{"compound": "RhPtSb2", "space_group": "P-3m1", "method": "r2SCAN meta-GGA", "resistivity at 300 K [μΩ cm]": 21}
{"compound": "ScTe4", "space_group": "P4/mcc", "method": "r2SCAN meta-GGA", "resistivity at 300 K [μΩ cm]": 84}
{"compound": "PrZn2Al2", "space_group": "I4/mmm", "method": "r2SCAN meta-GGA", "resistivity at 300 K [μΩ cm]": 13}
{"compound": "Ti5Ge3N", "space_group": "P63/mcm", "method": "r2SCAN meta-GGA", "resistivity at 300 K [μΩ cm]": 65}
{"compound": "ordered Hf0.5Zr0.5C", "space_group": "R-3m", "method": "r2SCAN meta-GGA", "resistivity at 300 K [μΩ cm]": 15}
{"compound": "Li2PtIn", "space_group": "F-43m", "method": "r2SCAN meta-GGA", "resistivity at 300 K [μΩ cm]": 9}
{"compound": "SrRh2B2", "space_group": "Fddd", "method": "r2SCAN meta-GGA", "resistivity at 300 K [μΩ cm]": 37}
{"compound": "ScNiAl2", "space_group": "Cmcm", "method": "r2SCAN meta-GGA", "resistivity at 300 K [μΩ cm]": 17}
{"compound": "AlTi4N3", "space_group": "P63/mmc", "method": "r2SCAN meta-GGA", "resistivity at 300 K [μΩ cm]": 45, "measured": "resistivity = 261 μΩ cm (295 K, research group's compilation)"}
{"compound": "YRu4Sn6", "space_group": "I-42m", "method": "PBEsol with spin–orbit coupling", "resistivity at 300 K [μΩ cm]": 230}
{"compound": "YTe3", "space_group": "Cmcm", "method": "PBEsol with spin–orbit coupling", "resistivity at 300 K [μΩ cm]": 18}
{"compound": "CaIrGe3", "space_group": "I4mm", "method": "r2SCAN meta-GGA", "resistivity at 300 K [μΩ cm]": 32}
{"compound": "Au2HfIn", "space_group": "Fm-3m", "method": "PBEsol with spin–orbit coupling", "resistivity at 300 K [μΩ cm]": 22}
{"compound": "L10 TiGa", "space_group": "P4/mmm", "method": "r2SCAN meta-GGA", "resistivity at 300 K [μΩ cm]": 15}
{"compound": "La5Sb3Br", "space_group": "P63/mcm", "method": "r2SCAN meta-GGA", "resistivity at 300 K [μΩ cm]": 78}
{"compound": "NiPt3", "space_group": "Cmmm", "method": "GGA-PBEsol", "resistivity at 300 K [μΩ cm]": 7}